First-principles data

* MgCdPI (space group P3m1), under -1% of biaxial strain in the (0001) plane (on the ordered crystal's own axes): DFT-PBE unit-cell parameter a 4.302 Å, c lattice constant 8.188 Å
* AlBP2 (space group P3m1, no. 156): DFT (r2SCAN) unit-cell parameter a 3.508 Å, c lattice constant 17.93 Å
* ordered Si0.5Ge0.5 (space group P-3m1, no. 164): DFT-PBE unit-cell parameter a 3.942 Å, c lattice constant 19.53 Å
* Mg2Al5 (space group I4/mmm, no. 139): DFT-PBEsol unit-cell parameter a 2.907 Å, c lattice constant 29.29 Å
* orthorhombic β-lithium aluminium oxide: DFT-PBEsol unit-cell parameter a 5.274 Å, lattice parameter b 6.280 Å, c lattice constant 4.889 Å; vs measured: a = 5.28, b = 6.3, c = 4.9 Å (on the paper's own axes)
* Al3InPAs3 (space group Pm, no. 6): DFT-PBEsol unit-cell parameter a 6.644 Å, lattice parameter b 4.034 Å, c lattice constant 6.979 Å
* PtPdSi2 (space group P21/m), under -3% of biaxial strain in the (010) plane (on the ordered crystal's own axes): DFT-PBEsol unit-cell parameter a 5.376 Å, lattice parameter b 3.686 Å, c lattice constant 5.799 Å
* In2NAs (space group P3m1, no. 156): DFT-PBEsol unit-cell parameter a 3.856 Å, c lattice constant 6.579 Å, ρ_calc 6.244 g/cm^3, average nearest-neighbor distance ⟨dNN⟩ 2.286 Å, smallest interatomic separation 2.156 Å
* ordered Sn0.1Si0.9 (space group Cm, no. 8): DFT (r2SCAN) unit-cell parameter a 6.786 Å, lattice parameter b 3.931 Å, c lattice constant 16.22 Å, ρ_calc 2.878 g/cm^3, average nearest-neighbor distance ⟨dNN⟩ 2.370 Å, average distance d_avg from Sn to the 4 nearest atoms 2.518 Å
* PbBr2, sheet: DFT (LDA) unit-cell parameter a 4.293 Å, average nearest-neighbor distance ⟨dNN⟩ 2.990 Å, out-of-plane distance between the outermost atoms 3.345 Å, average distance d_avg from Br to the 3 nearest atoms 2.990 Å
* VCr (space group Pm-3m, no. 221), Pt substituting for Cr (Pt_{Cr}), 1 in every 16 substituted: DFT-PBEsol unit-cell parameter a 2.887 Å, average bond length at the dopant site (8 nearest neighbors) 2.563 Å, relative change in volume per atom 1.044 %
* PdTa2S5Se (space group Cm, no. 8): PBE+D3(BJ) unit-cell parameter a 11.76 Å, lattice parameter b 3.255 Å, c lattice constant 9.852 Å, ρ_calc 6.840 g/cm^3, average nearest-neighbor distance ⟨dNN⟩ 2.416 Å, cell angle beta (conventional cell) 114.4 °